Calculated properties

TPSS gives Fe2CoPt (Cmmm) (on the lattice of Fe2CoNi) a net spin moment of 1.7 Bohr magnetons per atom.

DFT-PBE gives a two-dimensional structure of Mo₂SSe₃ (uniaxial strain of +3.2% parallel to the shortest primitive vector) (remark: doubtful) an ionization potential of 5.4 eV.

DFT (LDA) predicts that W₂MoS₆O₃ (Cmmm) (remark: doubtful: it includes the strain energy of another functional's geometry) has a ΔEf of -0.9 eV/atom.

Measurements on unstrained Sb (R-3m) find a volume of 29.96 Å³/atom (4 K, diffraction). PET-MAD-S 1.6 (machine-learned potential) predicts that rhombohedral Sb (R-3m) (+1.5% uniaxial strain along [11-20]) has an atomic volume of 32 A^3/atom.

PET-OMAD-S+D3(BJ) (machine-learned potential) predicts that In6AlBN2P6 (Imm2) has an atomic volume of 20 A^3/atom.

rev-vdW-DF2 gives CrVTe₄ (P2/m) a ΔEf of -0.2 eV/atom.

Experiment gives unstrained TaSe2 (1T, P-3m1) a = 3.477, c = 6.272 Å and a density of 8.569 g/cm³. PBE+D3(BJ) gives 1T-TaSe2 (P-3m1) (-3% biaxial strain in the (0001) plane) a unit-cell parameter a of 3.337 Å, a unit-cell parameter c of 6.249 Å, a ρ of 9.339 g cm⁻³, an average nearest-neighbor distance of 2.580 Å, a distance from tantalum to the closest atom in its first coordination shell of 2.580 Å and a maximum distance from Ta to its first-shell neighbors of 2.580 Å.

PW91 gives CoGa3 (P42/mnm) (+1% uniaxial strain along [100]) a density of electronic states g(E) within roughly 0.4 eV on either side of the Fermi level of 0.399 states/eV per atom.